cubic Ca$_{2}$HfZrO$_{6}$ (calcium hafnium zirconium oxide) in Fm-3m was studied in MACE-MPA-0 (machine-learned potential), where its V/N equals 14.1 Å3/atom.
Experiment gives unstrained Al5C3N (P63mc) a volume of 11.22 Å³/atom (diffraction). Al5C3N in P63/mmc (+2% uniaxial strain along [0001]) was studied in PBEsol, where its V/N equals 11.3 Å3/atom.
As measured, LaAlO3 (Pm-3m) has a volume of 11.08 Å³/atom (diffraction). hexagonal LaAlO$_{3}$ (lanthanum aluminum oxide) in P6$_{3}$/mmc was studied in PBE, where its V/N equals 13.8 Å3/atom.
When unstrained NiZn (P4/mmm) is measured, the volume is 12.19 Å³/atom (diffraction). L10 NiZn (uniaxial [100] strain of +3%) was studied in PET-OMat-S (machine-learned potential), where its V/N equals 12.1 Å3/atom.